At the r2SCAN meta-GGA level, FeGa in P6/mmm (remark: without LO-TO splitting) shows a highest optical phonon frequency at Γ of 327 1/cm.
According to r2SCAN+SOC, V<sub>3</sub>W<sub>2</sub> in R-3m has a density of states within about 0.2 eV of the Fermi energy of 1.041 states/eV per atom.
According to DFT-LDA, NbCu5 in F-43m has a density of states within about 0.2 eV of the Fermi energy of 0.463 states/eV per atom.
According to HLE17, TiWPtAl3 in Amm2 (-2% uniaxial strain along [010]) has a theoretical E<sub>gap</sub> of 0.00 eV.
At the PBEsol+D3(BJ) level, Li<sub>2</sub>Ba<sub>2</sub>PAs in P-6m2 shows a harmonic mean of the directional hole effective masses of 0.283 mₑ.
According to DFT-LDA, YCuSe<sub>2</sub> in C2/m (keeping the ScCuSe<sub>2</sub> lattice) has a theoretical E<sub>g</sub>^dir of 0.646 eV.
According to LDA (VWN), CaZn<sub>2</sub>La in Fm-3m (remark: doubtful) has an average Fermi velocity of 4.270 10⁵ m/s.
According to PET-OMat-S (machine-learned potential), Ta<sub>2</sub>CrMn<sub>2</sub>V in C2/m (remark: without LO-TO splitting) has a highest optical phonon frequency at Γ of 384 1/cm.
According to DFT (PBEsol), lonsdaleite silicon has an average volume per atom of 20.1 Å³ per atom. In experiments on Si (Fd-3m), the volume is 20.02 Å³/atom (diffraction).
At the mBEEF level, NiAs-type titanium monosulfide shows a density of states within about 0.2 eV of the Fermi energy of 0.587 states/eV per atom and an average Fermi velocity of 2.748 10⁵ m/s.
At the MS-PBEl level, Ga<sub>2</sub>STe<sub>2</sub> in I4<sub>1</sub>md (remark: doubtful) shows an average electron effective mass of 1.85 mₑ.
According to non-SCC DFTB (tight binding), β-cristobalite silica in I-42d has an average volume per atom of 14.1 Å³ per atom. As measured, SiO2 (P3221) has a volume of 12.55 Å³/atom (diffraction).
At the PET-OMat-S (machine-learned potential) level, K<sub>2</sub>YBiSe<sub>3</sub>S in Pm shows a formation energy per atom of -1.30 eV atom⁻¹.
According to r2SCAN meta-GGA, In3Al2P2As3 in Imm2 (+1.5% shear strain between [100] and [001]) (remark: without LO-TO splitting) has a highest optical phonon frequency at Γ of 398 1/cm.
At the DFT (PBEsol) level, Cs4Cd2SeS3 in Cm (remark: doubtful) shows a harmonic mean of the directional hole effective masses of 1.665 mₑ.
According to PET-MAD-S 1.6 (machine-learned potential), Cd<sub>3</sub>ZnS<sub>4</sub> in P-43m has a lattice thermal conductivity (κ<sub>xx</sub> + κ<sub>yy</sub> + κ<sub>zz</sub>)/3 at 300 K of 10.26 W/(m K) and a directionally averaged lattice thermal conductivity at 300 K without isotope scattering of 10.80 W/(m K).
According to PET-MAD-S 1.6 (machine-learned potential), Mg<sub>2</sub>RhAlIn<sub>2</sub> in C2/m has a compression modulus of 84 GPa.
According to SCAN, Te<sub>2</sub>P<sub>2</sub>Se in R-3m has a theoretical E<sub>g</sub>^dir of 0.485 eV.
At the HSE06 hybrid DFT level, RbNaPH in P3m1 shows a theoretical E<sub>g</sub>^dir of 2.044 eV and a harmonic mean of the directional hole effective masses of 1.112 mₑ.
At the r2SCAN meta-GGA level, magnesium tantalate in C2/m (remark: doubtful) shows an average electron effective mass of 1.64 mₑ.
At the HISS level, GaBP<sub>2</sub> in Cm shows a theoretical E<sub>gap</sub> of 2.00 eV.
According to r2SCAN meta-GGA, In<sub>2</sub>AlN<sub>3</sub> in P-3m1 has an average volume per atom of 11.2 Å³ per atom.
At the DFT (PBEsol) level, cuprite (copper(I) oxide) (+1.5% [110]/[001] shear strain) shows a lowest q = 0 optical phonon frequency ν<sub>opt</sub> (minus sign if imaginary) of 67.13 1/cm.
According to PET-OMat-S (machine-learned potential), MoPt<sub>5</sub> in Cmmm has a compression modulus of 242 GPa.